{"formula": "rutile GeO2", "sg": "P42/mnm", "case": "ε_biax = +2.4% in the (001) plane", "xc": "PBEsol", "energy difference ΔE with respect to the unstrained lattice [meV per atom]": 10.44, "average in-plane stress (σxx + σyy)/2 (tensile > 0) [GPa]": 7.402}
{"formula": "MnFeAs", "sg": "P-62m", "observed": "a = 6.263, c = 3.544 Å (diffraction)", "xc": "PBE", "calculated density [g cm⁻³]": 7.850, "average nearest-neighbor distance [Å]": 2.430, "unit-cell parameter a [Å]": 6.377, "unit cell dimension c [Å]": 3.346, "mean distance d_avg of the 11 nearest atoms from the Mn site [Å]": 2.681}
{"formula": "Ni3Mn5Li4O16", "sg": "Cm", "xc": "PBE+U", "net magnetization [Bohr magnetons per atom]": 0.68}
{"formula": "BiGaCu6", "sg": "Pmm2", "xc": "AM05", "density of states N(E) averaged over approximately EF ± 0.2 eV [states/eV per atom]": 0.285}